Simulation summary

r2SCAN predicts that monoclinic MgCu2InGaS5 [Cm] has a hole eff. mass (directional harmonic avg.) of 0.537 m0, a maximum zone-centre phonon frequency ω_max of the modelled cell of 393.9 1/cm and an E_mix (ref. MgCu2In2S5 and MgCu2Ga2S5, both Cm) of 3.623 meV/atom.

mBJ predicts that tetragonal NaAlI4 [I-4] has a conduction-band effective mass of 1.68 m0.

r2SCAN gives wurtzite MgTe (-3% strain along [11-20], no Poisson relaxation) a computed min. direct gap of 3.186 eV. Measurements on unstrained MgTe (β, wurtzite, P63mc) find a band gap of 3.49 eV (direct).

HISS predicts that monoclinic MgCdZn2S4 [Cm] (+2.4% biaxial strain parallel to (001)) has a computed min. direct gap of 3.466 eV.

r2SCAN predicts that enargite-type Cu3PS4 (-0.5% biaxial strain parallel to (010)) has a lowest zone-center optical phonon frequency (negative if imaginary) of 68.18 1/cm, an average high-frequency dielectric constant of 8.660 and a long-wavelength refractive index n∞ averaged over polarisation directions of 2.943.

PBEsol predicts that trigonal AgCu2Al3 [P-3m1] has a lowest zone-center optical phonon frequency (negative if imaginary) of 73.06 1/cm.

vdW-DF-C09 gives orthorhombic Li2Al [Cmmm] an atomic volume of 16.6 Å^3/atom.

PET-MAD-S 1.6 (machine-learned potential) predicts that orthorhombic ordered Si0.5Ge0.5O2 [Pnc2] has an atomic volume of 8.4 Å^3/atom.

SG4 predicts that tetragonal ordered CaS0.8Se0.2 [I4/mmm] (remark: doubtful) has a conduction-band effective mass of 0.39 m0.

rev-vdW-DF2 predicts that 2Ha-TaSe2 (uniaxial [1-100] strain of +1.6%) has an atomic volume of 22.8 Å^3/atom. Experiment gives unstrained TaSe2 (P63/mmc) a volume of 21.58 Å³/atom (diffraction).

optB88-vdW predicts that rhombohedral CaCd2Zn2S5 [R3m] has a conduction-band effective mass of 0.16 m0.

PET-OMAD-S (machine-learned potential) gives rhombohedral Cd3ZnS2Te2 [R3m] an atomic volume of 27.7 Å^3/atom.

r2SCAN predicts that monoclinic ordered Sc0.5Ga0.5N [Cm] (+2% strain along [010], no Poisson relaxation) has a strain energy per atom of 4.227 meV/atom and a tension-positive uniaxial stress of 5.311 GPa.

LDA gives rhombohedral SrNiAuCd [R3m] (+1.5% biaxial strain parallel to (11-20)) a computed band gap Eg of 0.00 eV.

PBEsol predicts that orthorhombic ordered In0.5Al0.5N [Pmn21] has an atomic volume of 12.7 Å^3/atom.

rev-vdW-DF2 gives hexagonal TiCu2Ga [P63/mmc] an atomic volume of 13.9 Å^3/atom.

r2SCAN predicts that orthorhombic BaYCuSe3 [Cmcm] (-1% biaxial strain parallel to (001)) has a static εr of 14.5.

r2SCAN predicts that tetragonal Mg2ScPb [P4/mmm] (same cell size and shape as Mg2ScSn) has a mean nearest-neighbor separation of 3.080 Å and an average distance from the Pb site to its 12 nearest neighbors of 3.131 Å.

r2SCAN+D3(BJ) gives tetragonal La2GeMoO8 [I-4] an atomic volume of 13.5 Å^3/atom.

r2SCAN+SOC gives In2Ga4PAs5 [P3m1] an E_form of -0.40 eV atom⁻¹.

PBEsol predicts that Ga4Se5S [Cm] has an E_form of -0.57 eV atom⁻¹.

HSE06 gives tetragonal Rh5Pt [P4/mmm] a D(E) averaged from about 0.4 eV below to about 0.4 eV above EF of 0.962 states/eV per atom.

HSE06 gives orthorhombic InSnSb2 [Cmmm] a computed band gap Eg of 0.00 eV.

MS2 gives Hf2V3Pt [R-3m] (remark: doubtful: it includes the strain energy of another functional's geometry) an E_form of -0.46 eV atom⁻¹.

PBEsol predicts that rhombohedral MgCdZnSe3 [R3m] has a computed min. direct gap of 1.065 eV.

PBEsol gives CoN [F-43m] an atomic volume of 9.2 Å^3/atom.

PBEsol predicts that BaScCu2Ge2 [P-3m1] has a lowest zone-center optical phonon frequency (negative if imaginary) of 72.67 1/cm, a ρph(300 K) in the ab plane of 26.75 uOhm cm, a phonon-limited resistivity along the c axis at room temperature of 56.15 uOhm cm, a total EPC strength λ of 0.317 and an electronic mean free path ℓ at room temperature of 8.855 nm.

PBEsol predicts that stannite Cu2HgSiTe4 [I-42m] (+1.6% uniaxial strain along [100], other dimensions held) has a lowest zone-center optical phonon frequency (negative if imaginary) of 36.69 1/cm.

PBEsol predicts that orthorhombic AgPt2Cu [Pmmm] has an atomic volume of 14.6 Å^3/atom.

r2SCAN+SOC gives orthorhombic ordered Sn0.625Si0.375 [Amm2] an atomic volume of 29.0 Å^3/atom.

r2SCAN gives tetragonal V8Rh [I4/mmm] (uniaxial [001] strain of +1.2%) an atomic volume of 13.3 Å^3/atom.

SevenNet-l3i5 (machine-learned potential) gives tetragonal Zr3Cu2 [I4/mmm] a GH of 31.59 GPa, an isotropic Young's modulus in the Voigt–Reuss–Hill (VRH) scheme of 84.81 GPa, an elastic stiffness c11 of 115.4 GPa, an elastic stiffness c12 of 73.90 GPa, an elastic stiffness c13 of 73.69 GPa and an elastic stiffness c33 of 136.4 GPa.